Computed values

compound  space group  case  experiment  theory  remark  ionization energy [eV]
Fe2P-type BaCl2  -  (10-10) slab, 6.9 Å thick  -  r2SCAN  -  7.69
ordered SnS0.5Se1.5  P2_1/m  2D sheet, layer count 2  -  PBE0@PBE  -  6.83
ordered Cd0.5Hg0.5Te  P3m1  (11-20) slab, 4.6 Å thick  -  PBE  -  5.21
ordered PtSe1.5Te0.5  -  2D sheet  -  r2SCAN  doubtful  5.73
MgTe  P63mc  (10-10) surface, 4.0 Å film  -  PBE  -  5.76
open-framework Si (Si24)  -  (001) slab, 12.7-Å-thick slab passivated with hydrogen  -  PBEsol  -  4.38
CsGaS2-mC16  -  (001) slab, 8.3 Å thick  -  PBE+D3(BJ)  -  5.23
NaZnP  P4/nmm  (100) slab, 10.0 Å thick  -  HSEsol  -  4.24
ordered Sn0.5Ge0.5O2  Cmmm  (010) slab, 9.8 Å thick  -  PBE  -  7.14
AgInAsI  R3m  (11-20) surface, 8.6 Å film  -  PBE  -  5.27
ordered Sn0.5Ge0.25Si0.25  R3m  (11-20) slab, 6.4-Å-thick slab passivated with hydrogen  -  PBEsol  -  4.68
vacancy-ordered double perovskite Cs2SnI6  -  (111) slab, 20.0 Å thick  Cs2SnI6 (Fm-3m): ionisation energy = 5.94 eV (powder, 300 K, UPS)  PBE  -  5.36
ZnS  -  (110)-oriented slab, roughly 10 Å in thickness, outermost S sites occupied by Se  -  PBE  -  5.67
chalcopyrite CuInSe2  I-42d  (110) surface, 8.2 Å film  CuInSe2 (I-42d): ionisation energy = 5.65 eV (single crystal, (011) face, photoelectron spectroscopy)  HSE06  -  5.68
SnSe2  -  sheet  -  RPBE+D3  -  5.98
ScGaN2  P3m1  (11-20) surface, 6.7 Å film  -  PBEsol  -  4.50